## tetragonal Al3LiGd in I4mm, No. 107
DFT (PBEsol) results
density: 4.300 g/cm³
mean distance to the nearest neighbour: 2.606 Å
lattice constant a: 4.114 Å
lattice constant c: 11.19 Å
mean distance from the Li site to its 5 nearest neighbours: 2.517 Å

## hexagonal LaCl3
DFT (PBEsol) results
remark: without LO-TO splitting
highest zone-center phonon: 251 cm-1
experimental value: highest zone-centre phonon = 217 cm⁻¹ (Raman scattering)

## ScYN2 in P4/mmm
DFT (PBEsol) results
lowest optical phonon at the zone centre (negative if imaginary): -128.1 cm⁻¹

## BN, two-dimensional crystal, -1.2% uniaxial strain along a shortest lattice vector
r2SCAN meta-GGA results
ionization potential: 6.02 eV

## cubic PtS2 in Fd-3m, No. 227
DFT (PBEsol) results
volume: 20.3 Å³/atom
experimental value: PtS2 (P-3m1): volume = 18.26 Å³/atom (diffraction)

## LaCoO2S in Pmm2
rev-vdW-DF2 results
magnetic moment: 0.05 μB/atom

## fluorite-type CoSi2, +1% uniaxial strain along [111]
DFT-LDA results
density of states within about 0.2 eV of the Fermi level: 0.335 states/eV per atom
mean Fermi velocity: 7.569 10⁵ m/s
energy relative to the unstrained cell: 0.829 meV/atom
uniaxial stress, positive in tension: 2.275 GPa

## monoclinic InCu2ScO4 in C2/m, No. 12, +3% uniaxial strain along [001], other dimensions held
DFT (PBEsol) results
remark: without LO-TO splitting
highest zone-center phonon: 656 cm-1

## orthorhombic Sb3O7F in Cmmm, No. 65
DFT (PBE) results
volume: 12.4 Å³/atom

## cubic PbCsBr3, +3% shear strain between [110] and [001]
HSE06@PBE results
calculated smallest direct gap: 1.939 eV

## tetragonal SnSi3Ge4 in P-4m2, No. 115, +1.6% uniaxial strain along [001], other dimensions held
r2SCAN meta-GGA results
electron effective mass: 0.29 m_e

## CaCl2, two-dimensional crystal, +3% uniaxial strain in its plane, at right angles to a shortest lattice vector, other dimensions held
DFT (PBEsol) results
mean distance to the nearest neighbour: 2.730 Å
height between the outermost atoms: 2.720 Å
shortest distance from Cl to its first shell of neighbours: 2.730 Å
longest distance from Cl to its first shell of neighbours: 2.756 Å

## trigonal Zn2STe in P3m1, No. 156
DFT (PBE) results
lowest optical phonon at the zone centre (negative if imaginary): 49.53 cm⁻¹

## In3Sn2 in C2/m
MACE-MPA-0 (machine-learned potential) results
remark: doubtful: it relaxed to a cell whose proportions differ from the given one's by over 8%
formation energy: 0.01 eV/atom

## corundum-type In2O3 in R-3c
DFT (PBE) results
calculated smallest direct gap: 1.051 eV
experimental value: In2O3 (Ia-3): band gap = 2.6 eV

## orthorhombic WHf3O8 in Cmmm, No. 65, -1.5% biaxial strain in the (001) plane
PET-MAD-S 1.6 (machine-learned potential) results
volume: 12.1 Å³/atom

## tetragonal Ni2Mn in I4/mmm, No. 139
PET-OMat-S (machine-learned potential) results
shear modulus (Hill average): 61.43 GPa
Young's modulus (Hill average): 159.5 GPa
elastic constant C11: 212.6 GPa
elastic constant C12: 50.64 GPa
elastic constant C13: 120.8 GPa
elastic constant C33: 189.8 GPa

## tetragonal AlFe2Mn in I4/mmm, No. 139, at 12 GPa
DFT (PBEsol) results
volume: 10.4 Å³/atom

## BiSbSeTe2 in Cm, -3% biaxial strain in the (001) plane
PBE+D3(BJ) results
energy relative to the unstrained cell: 11.16 meV/atom
mean in-plane stress, positive in tension: -1.968 GPa

## wurtzite InN
GFN1-xTB (tight binding) results
volume: 17.4 Å³/atom
experimental value: volume = 15.39 Å³/atom (diffraction)

## orthorhombic NiPtCoMn in Pmmm, No. 47
DFT (PBE) results
formation energy: -0.16 eV/atom

## rhombohedral Sn2CuAuNi4 in R-3m, No. 166, -1.5% uniaxial strain along [11-20]
PET-OMat-S (machine-learned potential) results
volume: 14.1 Å³/atom

## monoclinic MoSnO5 in Pm, No. 6
DFT (PBEsol) results
formation energy: -1.74 eV/atom

## KCr4O8 in I4/m
PBE+U results
lattice constant a: 9.941 Å
lattice constant c: 3.001 Å
experimental value: a = 9.76, c = 2.93 Å

## monoclinic MoWO6 in Pm, No. 6, +0.75% shear strain between [100] and [010]
rev-vdW-DF2 results
energy relative to the unstrained cell: 0.160 meV/atom
shear stress: 0.545 GPa

## tetragonal Cu6Ca2P5 in I4/mmm, No. 139
AM05 results
density of states within about 0.4 eV of the Fermi level: 0.207 states/eV per atom

## trigonal AlGaScN3 in P3m1, No. 156
HSE06 hybrid DFT results
calculated smallest direct gap: 3.801 eV

## rhombohedral Li6SbBi in R-3m, No. 166
PET-OMAD-S+D3(BJ) (machine-learned potential) results
shear modulus (Hill average): 26.41 GPa
Young's modulus (Hill average): 63.73 GPa
elastic constant C11: 89.59 GPa
elastic constant C12: 16.16 GPa
elastic constant C13: 2.73 GPa
elastic constant C33: 103.2 GPa

## TiSnS4, sheet
r2SCAN meta-GGA results
electron affinity: 6.42 eV

## hexagonal Zn3Ni4La2Ge3 in P6/mmm, No. 191, -2.4% biaxial strain in the (0001) plane
SevenNet-0 (machine-learned potential) results
energy relative to the unstrained cell: 9.756 meV/atom
mean in-plane stress, positive in tension: -4.001 GPa

## orthorhombic MgH2 in Imma, No. 74, started as Imma
DFT (PBE) results
volume: 17.1 Å³/atom
experimental value: MgH2 (P42/mnm): volume = 10.27 Å³/atom (diffraction)

## galena (PbS), +3.6% shear strain between [001] and [110]
optB86b-vdW results
remark: doubtful: the gap is so narrow that the bands may be crossed or inverted
calculated smallest direct gap: 0.341 eV
experimental value: unstrained PbS (rocksalt, Fm-3m): smallest direct gap = 0.41 eV (300 K)